Simulation summary

HSE06@PBE predicts that the (11-20) facet of Al1 In1 Sb2 (R3m, rhombohedral) (t_film = 4.5 Å) has a calculated smallest direct gap of 1.895 eV.
PBE gives rhombohedral LaGaO₃ (R-3c, rhombohedral) a calculated smallest direct gap of 3.474 eV. Experiment gives LaGaO3 (Pnma) a band gap of 4.4 eV.
rSCAN gives the (010) facet of Hf1 O4 Si1 (Cmmm, orthorhombic) (t_film = 13.1 Å) a calculated smallest direct gap of 2.185 eV.
HSE06@PBE gives the (11-20) surface of BeMgO2 (P3m1) (7.6 Å film) a calculated smallest direct gap of 5.014 eV.
PBE gives the (110) facet of Ge1 O4 Si1 (C222₁, orthorhombic) (t_film = 15.2 Å) a calculated smallest direct gap of 4.128 eV.
HSE06@PBE predicts that a 2D sheet of Mo1 S1 Te1 (Cm, monoclinic) (1L) has a calculated smallest direct gap of 1.913 eV.
revPBE+D3(BJ) predicts that the (001) facet of rock-salt NaF (Fm-3m, cubic) (t_film = 13.9 Å) has a calculated smallest direct gap of 5.715 eV. In experiments on bulk NaF (Fm-3m), the band gap is 11.5 eV.
HSE06@PBE predicts that CdZnSe2 (P3m1) has a calculated smallest direct gap of 1.638 eV. Experiment gives CdZnSe2 (alloy, F-43m) a band gap of 2.1 eV (experimental value quoted from Adachi's 2009 compilation).
PBEsol gives the (10-10) surface of MgTe (P63mc) (7.9 Å film) a calculated smallest direct gap of 2.127 eV. Experiment gives bulk MgTe (F-43m) a band gap of 3.5 eV (quoted in the Experimental column of Table 1).
r²SCANh predicts that the (100) surface of In5P3Sb2 (I-4m2) (8.7 Å film) has a calculated smallest direct gap of 1.383 eV.
HSE06@PBE gives the (100) facet of Ga1 In1 P2 (Pmn2₁, orthorhombic) (t_film = 10.0 Å) a calculated smallest direct gap of 1.683 eV. When bulk Ga0.5In0.5P (alloy, F-43m) is measured, the band gap is 1.9 eV (298 K, direct, random alloy (disordered Ga/In)).
HSE06@PBE gives the (100) facet of Ge1 Hf1 O4 (I-4m2, tetragonal) (t_film = 7.7 Å) a calculated smallest direct gap of 4.801 eV.
r2SCAN predicts that a (001)-cut slab of Cs1 I1 (ca. 12 Å thick, outermost cesium exchanged for potassium) has a calculated smallest direct gap of 4.257 eV.
vdW-DF2 gives a sheet of PbO (Pmn21) (4 layers) a calculated smallest direct gap of 1.847 eV. Experiment gives bulk PbO (P4/nmm) a smallest direct gap of 2.84 eV (300 K, optical absorption).
rev-vdW-DF2 predicts that NbS2Br2 (P-1) has a calculated smallest direct gap of 1.466 eV.
HSE06 gives the (010) facet of Ge1 Sn1 Te2 (Cm, monoclinic) (t_film = 4.3 Å) a calculated smallest direct gap of 1.064 eV.
HSE06@PBE predicts that the (100) facet of monoclinic InGaO₃ (t_film = 6.4 Å) (remark: doubtful: differences from other cells or methods may come from unequal k-meshes, smearings or other settings) has a calculated smallest direct gap of 3.558 eV. Measurements on bulk InGaO3 (β-Ga2O3 type, C2/m) find a band gap of 3.3 eV (approximate).
PBE0@PBE predicts that a 2D sheet of alpha-ZrNI (1L) has a calculated smallest direct gap of 3.251 eV.
HSE06 gives the (11-20) surface of 2H-ScCuO2 (P63/mmc) (4.9 Å film) a calculated smallest direct gap of 3.227 eV. When bulk ScCuO2 (3-layer polytype, R-3m) is measured, the optical gap is 3.88 eV (powder, UV-vis absorption spectra).
PBE0@PBE gives a 2D sheet of Al1 Cl3 (C2/m, monoclinic) (N = 2 layers) a calculated smallest direct gap of 7.629 eV.
HSE06 predicts that N2 Sc1 Y1 (P4/mmm, tetragonal) has a calculated smallest direct gap of 0.958 eV.
vdW-DF-cx gives the (001) facet of rutile SnO₂ (P4₂/mnm, tetragonal) (t_film = 6.4 Å) a calculated smallest direct gap of 0.870 eV. When SnO2 (P42/mnm) is measured, the band gap is 3.6 eV (n-type).
PBE gives Mg1 S3 Se1 Zn3 (R3m, rhombohedral) a calculated smallest direct gap of 1.581 eV.
PBE0@PBE predicts that a sheet of δ-GaSe (P63mc) (2 layers) has a calculated smallest direct gap of 3.063 eV. Experiment gives GaSe (P63mc) a band gap of 2.3 eV (film, 3 layers, 77 K, scanning tunnelling spectroscopy).